Compound & Symmetry & Case & experiment & Method & Remark & γ$_{surf}$ [J/m^2] \\
\hline
Ga$_{2}$AlAs$_{3}$ & I$\bar{4}$m2 & (100) facet, slab thickness = 8.1 Å & - & PET-MAD-S 1.6 (machine-learned potential) & - & 0.73 \\
iron (Fe) & Fm$\bar{3}$m & (001) facet, slab thickness = 5.1 Å & Fe (Im-3m): mean surface energy = 2.475 J/m² (extrapolated to 0 K, from the liquid's surface tension) & MACE-MPA-0 (machine-learned potential) & - & 2.26 \\
antifluorite Mg2Sn & Fm-3m & (110) surface, 7.1 Å film & - & PBE+D3(BJ) & doubtful: it includes the strain energy of another functional's geometry & 0.86 \\
SrAgNiAs$_{2}$ & I$\bar{4}$m2 & (100) facet, slab thickness = 4.3 Å & - & GGA-PBE & doubtful: it includes the strain energy of another functional's geometry & 0.58 \\
δ-tungsten mononitride & - & (11$\bar{2}$0) facet, slab thickness = 8.6 Å & - & GGA-PBE & - & 1.66 \\
CdZn$_{2}$O$_{3}$ & Imm2 & (010) facet, slab thickness = 15.0 Å & - & SevenNet-l3i5+D3(BJ) (machine-learned potential) & - & 1.14 \\
hcp strontium & P6$_{3}$/mmc & (10$\bar{1}$0) facet, slab thickness = 3.6 Å & - & GGA-PBE & doubtful: it includes the strain energy of another functional's geometry & 0.39 \\
AlB2-type lutetium diboride & P6/mmm & (11$\bar{2}$0) facet, slab thickness = 11.3 Å & - & r²SCAN & - & 2.59 \\
Ti2MoSi6 & C222 & (001) surface, 19.6 Å film & - & LDA & doubtful: it includes the strain energy of another functional's geometry & 2.36 \\
Pb$_{7}$S$_{6}$Se & C2/m & (110) facet, slab thickness = 8.3 Å & - & r²SCAN+rVV10 & - & 0.52 \\
Si$_{3}$C & P3m1 & (11$\bar{2}$0) facet, slab thickness = 10.1 Å & - & Tersoff (force field) & - & 0.79 \\
TaNb2C3 & Immm & (001) surface, 9.5 Å film & - & SevenNet-0 (machine-learned potential) & - & 2.75 \\